First-principles data

| compound | space group | case | theory | remark | result | observed |
|---|---|---|---|---|---|---|
| CdHgZn₃S₅ | Imm2, #44 | cell parameters taken from CdHgZn₃Se₅ | DFT-HSE06 | - | calculated direct gap E_g,dir 1.706 eV | - |
| Y₂SSe₂ | R-3m, #166 | cell parameters taken from Bi₂SSe₂ | HSE06+D3 | - | calculated direct gap E_g,dir 3.080 eV | - |
| KNa₂PO₃S | Cm, #8 | - | DFT (LDA) | - | calculated direct gap E_g,dir 4.046 eV | - |
| TiGeO4 | I-4m2 | -3.6% biaxial strain in the (110) plane, other dimensions held | optB88-vdW | doubtful: the cell isn't fully relaxed | calculated direct gap E_g,dir 2.670 eV | - |
| Pb₂MgSe₂Te | Immm, #71 | - | DFT-r2SCAN | - | calculated direct gap E_g,dir 1.657 eV | - |
| CdZn₃S₃Te | P3m1, #156 | external pressure of 0.5 GPa | DD-RSH-CAM | - | calculated direct gap E_g,dir 1.570 eV | - |
| W2Mo2SSe7 | P3m1 | - | HISS | - | calculated direct gap E_g,dir 0.998 eV | - |
| SrHfN₂ | P4/nmm, #129 | cell parameters taken from BaHfN₂ | DFT-HSE06 | - | calculated direct gap E_g,dir 2.674 eV | - |
| NaLi₂LaP₂ | P-3m1, #164 | - | DFT-r2SCAN | - | calculated direct gap E_g,dir 1.473 eV | - |
| BeCd₂HgSe₄ | Pmm2, #25 | - | GLLB-SC | - | calculated direct gap E_g,dir 1.183 eV | - |
| CuAl₄GaO₈ | R3m, #160 | - | DFT-HSE06 | - | calculated direct gap E_g,dir 2.299 eV | - |
| Li₂CdSnTe₃Se | Cm, #8 | - | DFT-r2SCAN | - | calculated direct gap E_g,dir 1.151 eV | - |
| N₃SO₂F | Cc, #9 | - | rVV10 | - | calculated direct gap E_g,dir 4.269 eV | - |
| Sr₂AuAs | Fm-3m, #225 | - | DFT-HSE06 | - | calculated direct gap E_g,dir 1.085 eV | - |
| CdZn₄SeTe₄ | R3m, #160 | - | DFT (LDA) | - | calculated direct gap E_g,dir 0.331 eV | - |
| AlGa₃P₂Sb₂ | C2, #5 | (100) biaxial strain, ε_∥ = -3%, ε_⊥ = 0 | GLLB-SC | - | calculated direct gap E_g,dir 2.003 eV | - |
| GeSi₉ | Imm2, #44 | cell parameters taken from SnSi₉ | DFT-HSE06 | - | calculated direct gap E_g,dir 1.475 eV | - |
| BiTaO₄ | C2, #5 | - | DD-r2SCANH | - | calculated direct gap E_g,dir 4.574 eV; optical transition energy (median) 8.073 eV | BiTaO4 (P-1): band gap = 3.06 eV (powder, UV-vis diffuse reflectance) |
| Sc₄Si₃GeO₁₄ | Pm, #6 | - | DD-r2SCANH | - | calculated direct gap E_g,dir 7.990 eV | - |
| MgAl₂TiO₆ | R3, #146 | uniaxial strain ε = -3.6% along [0001] | DFT-HSE06 | - | calculated direct gap E_g,dir 5.139 eV; strain energy E_s 12.54 meV per atom; stress along the uniaxial loading direction (positive for tension) -11.99 GPa | - |
| Pb4CdSTe4 | R-3m | +2% uniaxial strain along [1-100] | DFT-HSE06 | - | calculated direct gap E_g,dir 1.072 eV; strain energy E_s 1.568 meV per atom; stress along the uniaxial loading direction (positive for tension) 0.760 GPa | - |
| CsRb₂I₃ | P-3m1, #164 | - | N12 | - | calculated direct gap E_g,dir 3.814 eV | - |
| In₃GaSe₄ | R3m, #160 | uniaxial strain ε = -0.8% along [11-20] | HSE06+D3(BJ) | - | calculated direct gap E_g,dir 1.166 eV; strain energy E_s 0.378 meV per atom; stress along the uniaxial loading direction (positive for tension) -0.564 GPa | - |
| CdHfN2 | I41/amd | on the lattice of MgHfN2 | DFT-HSE06 | - | calculated direct gap E_g,dir 3.153 eV | - |
| B1 NaCl | - | (110) biaxial strain, ε = +2.4% | GW (G0W0@LDA) | - | calculated direct gap E_g,dir 7.887 eV | unstrained NaCl (Fm-3m): band gap = 8.6 eV (298 K) |
| CaMg3Se4 | Cm | - | DFT-PBEsol | - | calculated direct gap E_g,dir 2.394 eV | - |
| LuAlTa2O8 | Imm2 | - | r2SCAN+D3(BJ) | - | calculated direct gap E_g,dir 3.388 eV | - |
| Cd₂Zr₃O₈ | C2/m, #12 | uniaxial strain ε = -1.6% along [001] | HISS+SOC | - | calculated direct gap E_g,dir 5.912 eV | - |
| BeS | P4/nmm | on the lattice of BeSe | HSE06+D3(BJ) | - | calculated direct gap E_g,dir 4.730 eV | - |
| Mg7CdO8 | R-3m | - | DFT-HSE06 | - | calculated direct gap E_g,dir 4.104 eV | - |
| BaB₂SiTe₆ | P1, #1 | cell parameters taken from BaB₂SiSe₆ | DFT-HSE06 | - | calculated direct gap E_g,dir 1.414 eV | - |
| Cu₄TiSe₄ | I-42m, #121 | - | DFT-HSE06 | - | calculated direct gap E_g,dir 2.462 eV | Cu4TiSe4 (cubic, sulvanite-related 2x2x2 superstructure, F-43c): smallest direct gap = 1.31 eV (powder, diffuse reflectance) |